Calculated properties

1. zinc oxide, +2% (0001) biaxial strain: r2SCAN V/N 12.1 Å3/atom [measured: unstrained ZnO (P63mc): volume 11.80 Å³/atom (diffraction)]